DFT results

## AuIn$_{3}$La$_{2}$ [Pmm2]
DFT (r2SCAN) results
volume: 27 Å³ per atom

## Mg$_{3}$Sr$_{2}$ [Cmce]
DFT (r2SCAN) results
volume: 36 Å³ per atom

## C10H8N2OS2 [P-1]
r²SCAN+rVV10 results
volume: 10 Å³ per atom
measured: volume 11.29 Å³/atom (293 K, diffraction)

## Cs$_{4}$CuNaO$_{2}$Se [P4/mmm]
r²SCAN+rVV10 results
volume: 32 Å³ per atom

## Ba$_{3}$Ga$_{4}$ [Immm]
DFT (r2SCAN) results
volume: 33 Å³ per atom

## CMg$_{4}$N$_{4}$ [Pnma]
DFT (r2SCAN) results
volume: 11 Å³ per atom

## NiIr2F8 [C2/m]
r²SCAN+U results
volume: 12 Å³ per atom

## Ho$_{6}$NpO$_{12}$ [R-3]
DFT (r2SCAN) results
volume: 14 Å³ per atom